Simulation summary

r2SCAN predicts that zinc blende ZnTe has a calculated minimum direct energy gap of 1.78 eV. As measured, it has a band gap of 2.25 eV (sphalerite, at Γ). r2SCAN+rVV10 predicts that AgIrS2 (space group P21/m) has a total magnetic moment per atom of 0.00 μB per atom. r2SCAN gives orthorhombic NaCaLuF6 (space group #44) a formation energy of -4.03 eV/atom. r2SCAN gives orthorhombic Sc3AsN (space group #63) a surface energy γ of the lowest-energy face in its most stable termination at the nitrogen-rich limit of 1.17 J/m² and an electron work function for the energetically most favorable surface orientation and termination in the nitrogen-rich limit of 3.33 eV. LDA predicts that tetragonal Hf5RhSb2 (space group #140) has a calculated bandgap of 0.00 eV. r2SCAN+rVV10 gives hexagonal ZrAuIn (space group #189) a formation energy of -0.51 eV/atom. r2SCANh predicts that Ag40SnSi7O32 (space group Cm) has a calculated Eg^SOC of 1.46 eV, a mass density of 7.47 g/cm3 and a formation energy with respect to competing phases of 21 meV per atom. RPBE predicts that a hexagonal WRu3(0001) slab (space group #187) has an adsorption energy of intact N2 (RPBE) of -0.32 eV. the study of a defect (r2SCAN, against HSE06's band edges) predicts that O-site N (NO) in orthorhombic ZnGaAlO4 (space group #74) has a ΔHf of the defect at EF = E_VBM + Eg/2 in its most favorable growth limit of 2.58 eV. r2SCAN predicts that a cubic SrB6(100) slab (space group #221) (slab: large) has an O adsorption energy (r2SCAN) of -2.617 eV. HSE06 gives triclinic Zn3Ni36MnO40 (space group #2) a mass density of 6.78 g/cm3 and a formation energy with respect to competing phases of 14 meV per atom. r2SCAN gives MgTi (space group P4/nmm) a formation energy of 0.06 eV/atom. r2SCAN gives the (011) surface of Sc3Mn2Ga6 (space group Pnma) a surface energy γ of 1.36 J/m². r2SCAN gives monoclinic Sr2P2Se6 (space group #14) a total magnetic moment per atom of 0.00 μB per atom. LDA predicts that tetragonal ScHfSn (space group #129) has a K0 of 95 GPa. r2SCAN gives trigonal Sc2C (space group #164) a K0 of 82 GPa. r2SCAN predicts that cubic Lu2O3 (space group #206) (nonmagnetic calculation) has a calculated minimum direct energy gap of 4.09 eV. As measured, Lu2O3 (cubic, Ia-3) has a band gap of 5.8 eV. the study of doping limits (r2SCAN, against HSE06's band edges) gives orthorhombic MgGa2SiN4 (space group #31) a p-type Fermi level limit above Ev of 1.66 eV and an n-type doping limit (E_CBM − EF) of 0.66 eV. r2SCAN predicts that a triclinic Hf15ReO32(010) slab (space group #1) (remark: may be polar) has a surface energy γ of 1.77 J/m². r2SCAN+U predicts that a trigonal Na2BaMnV2O8(01-12) slab (space group #147) has an ionization potential (IP) of 5.23 eV. G0W0@r2SCAN (with r2SCAN's spin-orbit coupling added) gives orthorhombic Cd3TeS2 (space group #43) a calculated minimum direct band gap (G0W0+SOC) of 1.82 eV and a calculated Eg,dir − Eg (G0W0+SOC) of 0.00 eV. HSE06 gives rhombohedral ZrSn(BO3)2 (space group #148) a calculated bandgap of 4.55 eV. RPBE gives the (110) surface of Fe10GaAl5 (space group I422) an E_ads of COOH (RPBE) of -1.42 eV, an E_ads of HCOO (RPBE) of -2.14 eV and a DFT-RPBE adsorption energy of COOH relative to that of HCOO of 0.723 eV. r2SCAN predicts that hexagonal LaGa2 (space group #191) (nonmagnetic calculation) has a formation energy of -0.82 eV/atom. In experiments on LaGa2 (P6/mmm), the formation enthalpy is -207.6 kJ/mol (298 K, direct synthesis calorimetry).